Computed values

## ordered Mg0.25Cd0.75Se in P-43m
r²SCAN results
formation enthalpy: -0.94 eV atom⁻¹

## Cu2Mn3O8 in C2/m
r²SCAN results
formation enthalpy: -1.61 eV atom⁻¹

## hexagonal delafossite CuScO2
r²SCAN results
volumetric mass density: 4.59 g/cm^3
energy relative to competing phases: 12 meV per atom
E_coh: 5.98 eV atom⁻¹

## PrMg2Ni9 in R-3m, (0001) surface
r²SCAN results
electron work function: 3.53 eV

## (11-20) Hf2ZnAl3 surface in R-3m
r²SCAN results
electron work function: 4.28 eV

## (010) Ti4MoCo surface in Cmmm
RPBE results
remark: on (010), C next to Mo and Ti, O to Ti
dissociation barrier of adsorbed CO2 (RPBE): 0.46 eV
RPBE energy of CO2 fragments coadsorbed on neighboring sites: -4.04 eV

## ZnMoO4 in P2/c
HSE results
theoretical E_g (direct): 3.55 eV
theoretical band gap including spin-orbit coupling: 3.54 eV
expt.: optical gap = 3.17 eV (at an unstated temperature, by optical absorption, on a powder of microcrystals), band gap = 3.22 eV (wolframite)

## NiGa7Al8Sb16 in P1
GGA-PBEsol results
shear modulus G: 19 GPa
modulus of elasticity: 50 GPa

## (101) Nd5Te7 surface in C2/m
r2SCAN+rVV10 results
γ_surf: 0.55 J/m2

## ScPd8 in I4/mmm
r2SCAN+rVV10 results
volumetric mass density: 10.99 g/cm^3
energy relative to competing phases: -13 meV per atom
E_coh: 4.84 eV atom⁻¹
electronic density of states at the Fermi level N(E_F): 1.11 per eV per atom

## Sr15Cu8SnO24 in P1
r2SCAN+U results
formation enthalpy: -2.28 eV atom⁻¹

## wurtzite AlN, NM calculation
r²SCAN results
volumetric mass density: 3.27 g/cm^3
E_coh: 5.82 eV atom⁻¹
expt.: AlN (P63mc): cohesive energy = 5.85 eV per atom (with the zero-point energy taken out); AlN (hexagonal, P63mc): density = 3.26 g/cm³ (theoretical)